Computed values

formula	symmetry	case	method	remark	result	expt.
Al1 Zn3	R-3m	-	PBEsol	-	atomic volume 14.8 Å^3/atom	-
ordered Cd0.5Zn0.5Se0.25S0.75	C2	-	r2SCAN	-	min. optical phonon freq. at Γ (imag. as negative) 60.91 1/cm; mean high-frequency relative permittivity 5.746; polarization-averaged long-wavelength refractive index 2.397	-
As1 Rh1 Ti1	F-43m	-	PBEsol	-	formation enthalpy -0.91 eV per atom	-
La1 O1 Y3	P4/mmm	-	PBEsol	-	bulk modulus B 63 GPa	-
CdZn3O4	R3m	-1.6% biaxial strain in the (11-20) plane	r2SCAN	without LO-TO splitting	highest Γ-point phonon frequency 595 1/cm	-
Au2 Sb1 Sn1	R-3m	-	PBEsol	-	formation enthalpy -0.10 eV per atom	-
Co1 Ni1 Rh2	I-4m2	-	PBEsol	-	min. optical phonon freq. at Γ (imag. as negative) 177.1 1/cm	-
Be2CuInS4	I-42m	-	PET-MAD-S 1.6 (machine-learned potential)	-	min. optical phonon freq. at Γ (imag. as negative) 105.5 1/cm	-
LaAlTa2O8	Imm2	-	PBEsol	-	atomic volume 13.1 Å^3/atom	-
Sc6Bi2SbS3	C2/m	+1.6% uniaxial strain along [010]	LDA (VWN)	-	DOS within ~0.4 eV of E_F 0.521 states/eV per atom	-
lithium zirconate	C2/c	-	r2SCAN	-	crystal density 3.548 g cm⁻³; average nearest-neighbor distance 1.925 Å; lattice parameter along the a axis 10.15 Å; lattice constant b 5.644 Å; conventional unit-cell parameter β 124.2 °; average distance from the Zr site to its 3 nearest neighbors 2.005 Å	density 4.15 g/cm³, a = 5.427, b = 9.031, c = 5.423 Å (powder X-ray diffraction, on the paper's own axes)
ordered ZnMnS1.5Te0.5	Pm	-	PBEsol+DMFT	-	largest screened d-shell local moment in the paramagnetic phase 4.746 Bohr magnetons; largest instantaneous d-electron local moment 4.773 Bohr magnetons	-
ScGaAl2N4	P-42m	-1.5% uniaxial strain along [001]	r2SCAN	-	elastic strain energy 1.063 meV per atom; stress along the uniaxial loading direction (positive for tension) -1.974 GPa	-
BaCa2SeO6	R-3	+2% biaxial strain in the (0001) plane	PBEsol	-	static dielectric constant 14.8	-
Ba2Ca2P2O	I4/mmm	-	WC	-	formation enthalpy -1.87 eV per atom	-
Au1 Lu1 S1 Sr1 Te2	Cmcm	-	r2SCAN	without LO-TO splitting	highest Γ-point phonon frequency 221 1/cm	-
silver gallium selenide	Pmn21	-	LDA	doubtful: it includes the strain energy of another functional's geometry	total-energy difference E − E_I-42d 75.81 meV per atom	-
Sc2O3	Pbcn	on the lattice of In2O3	PBEsol	-	min. optical phonon freq. at Γ (imag. as negative) 91.48 1/cm; mean high-frequency relative permittivity 5.034; polarization-averaged long-wavelength refractive index 2.244	unstrained Sc2O3 (Ia-3): electronic permittivity 3.96 (square of refractive index); unstrained Sc2O3 (phase not stated): refractive index 1.994 (at 589 nm, only one index listed)
NaPtPS2O2	Ima2	-	r2SCAN	-	average distance from O to its 2 nearest neighbors 1.833 Å	-
gamma-InSe	R3m	-3% biaxial strain in the (0001) plane	BEEF-vdW	-	atomic volume 31.8 Å^3/atom	-
Pb2 S2 Se1 Zn1	C2/c	same cell size and shape as Pb2SnSeS2	PBEsol	-	min. optical phonon freq. at Γ (imag. as negative) -137.8 1/cm	-
PtSn2Se6	R-3	-	r2SCAN+D3(BJ)	-	computed direct band gap 1.491 eV	-
K2GeCl6	I4/m	+1.5% shear strain between [100] and [001]	N12	-	mean high-frequency relative permittivity 2.845; polarization-averaged long-wavelength refractive index 1.687	-
Al3 Pt1 Ti2	R-3m	-	PBEsol	-	atomic volume 15.4 Å^3/atom	-